Calculated properties

Cd7S5Se2 in R3m, [1-100] axis strained uniaxially by -1% / Stillinger-Weber (force field) / volume: 25.5 Å³/atom
wurtzite aluminium phosphide, [11-20] axis strained uniaxially by +3% / DFT (PBEsol) / volume: 20.7 Å³/atom
ordered Ta0.5Nb0.5O2 in Pmmm / DFT (PBEsol) / volume: 11.7 Å³/atom
TiW4Ru5 in P4/mmm, under biaxial strain of +0.8% in the (001) plane / DFT (PBEsol) / volume: 14.6 Å³/atom
In3Al2NSb4 in R3m / DFT (PBEsol) / volume: 28.5 Å³/atom
CaCdZn10 in P6/mmm, [11-20] axis strained uniaxially by +3.6% / DFT (PBE) / volume: 17.7 Å³/atom
VCoB2 in I-4m2, 2.5 GPa / DFT (PBEsol) / volume: 8.2 Å³/atom
wurtzite zinc(II) selenide, [0001] axis strained uniaxially by -0.8% / DFT (PBE) / volume: 23.5 Å³/atom; vs measured: unstrained ZnSe (P63mc): volume 22.39 Å³/atom (diffraction)
Cu2NiAl in Fm-3m / DFT (PBEsol) / volume: 11.7 Å³/atom
CeB3C3 in R3m / DFT (r2SCAN) (remark: doubtful) / volume: 9.8 Å³/atom
PbHgS2 in R3m, 1.5 GPa / DFT-LDA / volume: 21.8 Å³/atom
rock salt aluminium arsenide / CHGNet 0.3.0 (machine-learned potential) / volume: 18.5 Å³/atom; vs measured: AlAs (F-43m): volume 22.67 Å³/atom (diffraction)